Calculated properties

Compound; Symmetry; System; Method; Remark; Result; expt.
NaInSbH; P63mc; -; PET-MAD-S 1.6 (machine-learned potential); -; "G_VRH 15.34 GPa; Hill-averaged Young's modulus 38.35 GPa; c11 61.07 GPa; c12 21.06 GPa; c13 13.05 GPa; c33 30.18 GPa"; -
Nb3VS8; #187; -; rVV10; -; lowest zone-center optical phonon frequency (negative if imaginary) 20.07 1/cm; -
CrPd5Te; #123; at 8 GPa; DFT (r2SCAN); -; ΔV/V -4.799 %; -
Au2In4Sn; #107; -; PET-OMat-S (machine-learned potential); without LO-TO splitting; ω_max(Γ) 100 1/cm; -
V2Se3Te; #160; -; DFT (LDA); doubtful: it includes the strain energy of another functional's geometry; formation energy from the elements -0.6 eV per atom; -
SrEu4Ag5; P4/mmm; on the lattice of SrCa4Ag5; hybrid DFT (HSE06); -; magnetization M 3.0 μ_B/atom; -
Nb4Ta3Mo2; #164; -; r2SCAN+SOC; doubtful; mean density of states in a window of roughly ±0.2 eV centred on EF 1.012 states/eV per atom; -
ZnGeP2; #31; -; sX-LDA; doubtful: it includes the strain energy of another functional's geometry; energy relative to the I-42d ordering 72.78 meV per atom; -
Au3I2ClBr6; C2/m; -; hybrid DFT (HSE06); -; calculated E_gap 0.0 eV; -
Ca4Mg2As2BiSb; #8; +0.5% uniaxial strain along [001]; DFT (LDA); -; mh* (harmonic average over directions) 0.349 mₑ; -
ZrCoSi3; Cmmm; -; PET-OMat-S (machine-learned potential); -; formation energy from the elements -0.6 eV per atom; -
UReB3; #194; +2.4% uniaxial strain along [11-20]; DFT (PBEsol); -; "mean density of states in a window of roughly ±0.2 eV centred on EF 0.732 states/eV per atom; strain energy Es 10.43 meV per atom; uniaxial stress (+ tensile, − compressive) 12.10 GPa"; -
TiTaCo4Ni2; #25; -; DFT (PBEsol); -; "G_VRH 116.4 GPa; Hill-averaged Young's modulus 299.6 GPa; Hill-averaged Poisson ratio 0.287; longitudinal sound velocity vl (polycrystalline) 6.068 km s⁻¹; speed of sound (shear waves, polycrystal) 3.318 km s⁻¹; Debye temperature ΘD from the average sound velocity 489.1 K"; -
YCr2Ga2; I4/mmm; -; DFT (PBEsol); -; magnetization M 0.0 μ_B/atom; -
CrCu4Rh2Pd; P-4m2; -; DFT (PBEsol); -; "mean density of states in a window of roughly ±0.2 eV centred on EF 0.780 states/eV per atom; spin polarization ratio near the Fermi energy 44.17 %; highest spin magnetic moment among all atomic sites 1.763 μ_B"; -
Rb3IrH6; Fm-3m; at 3 GPa; DFT (PBEsol); -; volume 15 Å³/atom; -
MgHg4S5; P63mc; -; r2SCAN+D4; doubtful: it includes the strain energy of another functional's geometry; total energy with respect to the P3m1 configuration with 20% unlike-atom pairs 0.321 meV per atom; -
CrMoCN; P3m1; +1% biaxial strain in the (0001) plane; r2SCAN+rVV10; -; "mean density of states in a window of roughly ±0.2 eV centred on EF 0.513 states/eV per atom; mean Fermi velocity ⟨vF⟩ 3.983 10⁵ m/s; strain energy Es 3.926 meV per atom; average of the two in-plane principal stresses (tension taken as positive) 6.883 GPa"; -
Ga7P4Sb3; #160; -0.75% biaxial strain in the (11-20) plane; DFT (r2SCAN); -; strain perpendicular to the (11-20) plane 0.463 %; -
Y2InGa2N5; #107; -; MACE-MPA-0 (machine-learned potential); -; formation energy from the elements -0.6 eV per atom; -
Hf3Zr3GaBi2; #189; -; DFT (PBEsol); -; mean density of states in a window of roughly ±0.2 eV centred on EF 0.376 states/eV per atom; -
Rb2GeBr2I2; #139; -; PET-OMAD-S (machine-learned potential); -; volume 38 Å³/atom; -
ZrAuF6; #225; -; TPSS; -; mean density of states in a window of roughly ±0.2 eV centred on EF 0.749 states/eV per atom; -
Ru; Fm-3m; -; EAM (force field); -; "longitudinal sound velocity vl (polycrystalline) 7.181 km s⁻¹; speed of sound (shear waves, polycrystal) 4.221 km s⁻¹; Debye temperature ΘD from the average sound velocity 573.6 K"; "Ru (P63/mmc): transverse speed of sound = 3.93 km/s (single crystal, 295 K); Ru (hcp, P63/mmc): longitudinal speed of sound = 6530 m/s (293 K); Ru (hexagonal, P63/mmc): Debye temperature = 600 K"